compound & space group & experiment & method & volume [Å³ per atom] \\
\hline
cubic Ag2O & Pn-3m & volume 17.98 Å³/atom (diffraction) & PET-MAD-S 1.6+D3(BJ) (machine-learned potential) & 17.7 \\
In$_2$SSe & Cm, No. 8 & - & PBE+D3(BJ) & 27.8 \\
Hg2STe & R3m & - & MACE-MPA-0 (machine-learned potential) & 32.2 \\
eta-AuSn4 & Ccce & AuSn4 (Aea2): volume 24.84 Å³/atom (diffraction) & PBE & 26.1 \\
PbGe & F$\bar{4}$3m, No. 216 & - & LDA & 29.3 \\
Pd$_4$SeS$_7$ & R3, No. 146 & - & SevenNet-0 (machine-learned potential) & 17.6 \\
Hg$_3$CdZn$_2$Te$_6$ & Cm, No. 8 & - & SevenNet-l3i5 (machine-learned potential) & 34.3 \\
Ge$_8$SSe$_5$Te$_2$ & Pm, No. 6 & - & optB88-vdW & 26.2 \\
RbCsO$_2$ & Imm2, No. 44 & - & PBEsol & 23.5 \\
Zn$_2$Mg$_2$H$_5$F$_3$ & Cm, No. 8 & - & PBE & 10.4 \\
Al$_4$AsP$_3$O$_{16}$ & I$\bar{4}$, No. 82 & - & MACE-MPA-0+D3(BJ) (machine-learned potential) & 15.6 \\
cubic K3RbNa4Te4 (potassium rubidium sodium telluride) & P-43m & - & SevenNet-0+D3(BJ) (machine-learned potential) & 38.8 \\
fluorite CdF2 & Fm-3m & volume 13.03 Å³/atom (diffraction) & PBE & 13.8 \\
TiWO$_4$ & Cmmm, No. 65 & - & PBE & 11.1 \\
Cd$_4$Se$_3$S & P$\bar{4}$3m, No. 215 & - & LDA & 26.7 \\
α-PbO2-type SnO$_2$ & Pbcn, No. 60 & SnO2 (P42/mnm): volume 11.92 Å³/atom (diffraction) & MACE-MPA-0+D3(BJ) (machine-learned potential) & 12.1 \\